Computed values

[HSE06] monoclinic C2 Cs1 O2 [C2/m]: calculated smallest direct gap = 4.335 eV
[r2SCAN] rhombohedral Br2 H1 K1 [R-3m], at the lattice parameters of KHCl2: calculated smallest direct gap = 5.471 eV
[HISS] MgZn2Ga2O6 [R3m]: calculated smallest direct gap = 4.249 eV
[sX-LDA] rock-salt strontium oxide [Fm-3m], under +3.6% shear between [001] and [110]: calculated smallest direct gap = 4.448 eV, energy relative to the unstrained cell = 4.275 meV/atom, shear stress = 2.155 GPa [measured: unstrained SrO (NaCl type, Fm-3m): smallest direct gap = 5.79 eV (single crystal, 2 K, direct gap at X point)]
[HSE06] triclinic Cs1 S3 Si1 [P-1], -1.5% strain applied along the [100] axis: calculated smallest direct gap = 3.442 eV
[HSE06] trigonal Al2 In1 P3 [P3m1], biaxially strained by +1% in the (0001) plane: calculated smallest direct gap = 2.722 eV
[HSE06] Al2B3P4Sb [R3m], on the lattice of Al2B3P4As: calculated smallest direct gap = 2.002 eV
[B3LYP] orthorhombic C2 Hf1 Si1 [Pmc2_1], biaxially strained by -2.4% in the (001) plane: calculated smallest direct gap = 1.374 eV
[r2SCAN] monoclinic As1 Ga2 In2 P2 Sb1 [P2], biaxially strained by -2% in the (100) plane: calculated smallest direct gap = 0.380 eV
[PBEsol] orthorhombic Ba4 Ge1 O8 Si1 [Pmn2_1], pressure: 4 GPa: calculated smallest direct gap = 4.727 eV
[TM] Sc2S3 [C2/m]: calculated smallest direct gap = 1.620 eV [measured: Sc2S3 (Fddd): band gap = 2.78 eV]
[GLLB-SC] zinc-blende ZnS [F-43m], +2% biaxial strain in the (110) plane, other dimensions held: calculated smallest direct gap = 3.333 eV [measured: ZnS (sphalerite, F-43m): band gap = 3.8 eV (p-type)]
[GAM] monoclinic Ge3 Hf1 O8 [P2/m], at the lattice parameters of HfTi3O8: calculated smallest direct gap = 0.775 eV
[HSE12s] monoclinic As1 B4 N2 P1 [Pm] (remark: doubtful): calculated smallest direct gap = 1.000 eV
[GW (G₀W₀@HSE06)] POFCl2 [P21/c], at 4 GPa: calculated smallest direct gap = 9.340 eV
[HLE17] monoclinic Ba1 Hf3 O8 Sr1 [Cm]: calculated smallest direct gap = 4.896 eV
[PBEsol] Ta2O5 [C2/m], at 3 GPa: calculated smallest direct gap = 2.100 eV [measured: Ta2O5 (Amm2) at ambient pressure: band gap = 4.0 eV (powder, diffuse reflectance)]
[SCAN0] wurtzite cadmium sulphide, +0.5% strain applied along the [1-100] axis: calculated smallest direct gap = 3.009 eV [measured: unstrained CdS (P63mc): band gap = 2.42 eV]
[HSE06] tetragonal Au1 Bi1 O4 [I-4]: calculated smallest direct gap = 2.527 eV
[HISS] rhombohedral Cd4 Hg1 S4 Se1 [R3m]: calculated smallest direct gap = 1.383 eV
[HISS] trigonal Pb5 S5 Sn1 Te1 [P3m1] (remark: doubtful): calculated smallest direct gap = 1.254 eV
[PBEsol] rhombohedral rubidium dibromoiodide (RbIBr2) [R-3m]: calculated smallest direct gap = 2.209 eV
[rMGGAC] Ag3SiF7 [Cm]: calculated smallest direct gap = 1.903 eV
[HISS] monoclinic C3 N6 Y2 [C2/m], biaxially strained by -4.5% in the (001) plane: calculated smallest direct gap = 4.184 eV, energy relative to the unstrained cell = 31.31 meV/atom, mean in-plane stress, positive in tension = -9.517 GPa
[GW (G₀W₀@PBE)] orthorhombic gallium tantalate (GaTaO4) [Cmmm], +2% strain applied along the [100] axis: calculated smallest direct gap = 3.364 eV
[GW (G₀W₀@HSE06)] PbZrO3 [R-3c]: calculated smallest direct gap = 3.847 eV
[M06-SX] tetragonal Cd3 Mg2 Se1 Te4 [I-4m2], pressure: 4 GPa: calculated smallest direct gap = 2.282 eV
[DD-r2SCANH] tetragonal Ag1 C2 Rb1 [P4/mmm]: calculated smallest direct gap = 5.057 eV
[HSE06] wurtz-stannite MgCu2SiSe4, under +6.75% shear between [010] and [100]: calculated smallest direct gap = 2.045 eV
[AM05] orthorhombic Hf1 O4 Sn1 [Cmmm]: calculated smallest direct gap = 2.359 eV
[RS-DDH] chalcopyrite copper gallium telluride [I-42d], -0.75% strain applied along the [001] axis: calculated smallest direct gap = 1.041 eV [measured: unstrained CuGaTe2 (chalcopyrite, I-42d): band gap = 1.24 eV (direct)]
[HSE06] monoclinic Cd1 Mg1 S1 Se2 Zn1 [Cc], +1.5% [010] uniaxial strain, lateral dimensions fixed: calculated smallest direct gap = 2.590 eV